Calculated properties

Formula & Symmetry & Case & Method & Remark & Result & measured \\
\hline
hexagonal WC & - & using the WN cell parameters & DFT (PBEsol) & - & bulk modulus 447 GPa & unstrained WC (P-6m2): bulk modulus 384 GPa (multi-anvil XRD equation of state) \\
AgLi₃Se₂ & R-3m & - & DFT (PBEsol) & doubtful & hole mass (harmonic mean over directions) 0.549 m_e & - \\
VAg₄Cd & Cmc2₁ & - & DFT (PBE) & - & net magnetic moment 0.00 μB/atom & - \\
MgSnSi2O7 & C2 & - & DFT (PBE) & without LO-TO splitting & highest zone-center phonon frequency 1121 cm-1 & - \\
SnSi₃Ge₄ & R3m & - & DFT-LDA & - & volume 22.5 Å³/atom & - \\
CsInSeTe & Fmmm & - & HSE06@PBE & - & computed smallest direct gap 2.212 eV & - \\
Sr₂HfZrO₆ & Pmm2 & at 12 GPa & r2SCAN meta-GGA & doubtful & mean electron effective mass 0.48 m_e & - \\
PbMg₂SeTe₂ & Imm2 & under uniaxial strain of +1% in the [010] direction & DFT (PBEsol) & doubtful & mean electron effective mass 0.31 m_e & - \\
Sn₂ZnTe₃ & P-3m1 & - & r2SCAN meta-GGA & doubtful & density of states within about 0.2 eV of the Fermi level 0.166 states/eV per atom & - \\
Heusler MgNi2In & Fm-3m & +1.5% biaxial strain in the (001) plane, other dimensions held & DFT (PBEsol) & doubtful: it includes the strain energy of another functional's geometry & energy relative to the unstrained cell 17.93 meV/atom & - \\
wurtzite SiGe & P6₃mc & - & DFT-LDA & - & volume 20.8 Å³/atom & - \\
In₄Al₂P₃Sb₃ & Cm & - & DFT (PBEsol) & without LO-TO splitting & highest zone-center phonon frequency 359 cm-1 & - \\
W₂MoSe₉ & P-3m1 & - & PET-MAD-S 1.6 (machine-learned potential) & without LO-TO splitting & highest zone-center phonon frequency 320 cm-1 & - \\
Ga₄PAsSb₂ & R3m & using the Al₄PAsSb₂ cell parameters & DFT (PBE) & - & mean distance to the nearest neighbour 2.515 Å; mean distance from the Ga site to its 4 nearest neighbours 2.570 Å & - \\
Ti₂NbAl₅ & Pmm2 & -3% biaxial strain in (100), no Poisson relaxation & WC & - & density of states within about 0.2 eV of the Fermi level 0.462 states/eV per atom & - \\
Fe2TiO5 & Cmcm & - & PBE+U & - & volume 11.8 Å³/atom & volume 11.32 Å³/atom (diffraction) \\
Sn₃SSe₂ & P-3m1 & using the Pb₃SSe₂ cell parameters & DFT (PBEsol) & - & density of states within about 0.2 eV of the Fermi level 0.415 states/eV per atom & - \\
cinnabar-type CdTe & - & - & DFT (PBEsol) & without LO-TO splitting & highest zone-center phonon frequency 170 cm-1 & CdTe (F-43m): highest zone-centre phonon 141 cm⁻¹ (Raman scattering) \\
Pb₃SnHf₂O₉ & P4/mmm & - & DFT (PBEsol) & doubtful & hole mass (harmonic mean over directions) 1.719 m_e & - \\
Co₃PtSi₄ & R3 & - & SevenNet-l3i5 (machine-learned potential) & - & shear modulus (Hill average) 48.30 GPa; Young's modulus (Hill average) 135.4 GPa; elastic constant C11 303.2 GPa; elastic constant C12 189.8 GPa; elastic constant C13 189.0 GPa; elastic constant C33 311.7 GPa & - \\
Pb₃ZrTi₂O₉ & Cmmm & - & LAK & doubtful & mean electron effective mass 0.79 m_e & - \\
Fe2PtPdNi4 & Amm2 & -1.5% uniaxial strain along [001] & DFT (PBEsol) & - & density of states within about 0.2 eV of the Fermi level 0.836 states/eV per atom; spin polarisation near the Fermi level -61.60 %; largest spin moment on one atom 2.951 μB; energy relative to the unstrained cell 1.389 meV/atom; uniaxial stress, positive in tension -2.436 GPa & - \\
Ba₂ZrPbO₆ & P4/mmm & (001) in-plane biaxial strain of -1.5% & DFT (PBE) & - & strain normal to the (001) plane 0.906 % & - \\
In₃GaTe₂Se₂ & P3m1 & under uniaxial strain of +0.5% in the [1-100] direction & HSE03 & - & computed band gap 0.63 eV & - \\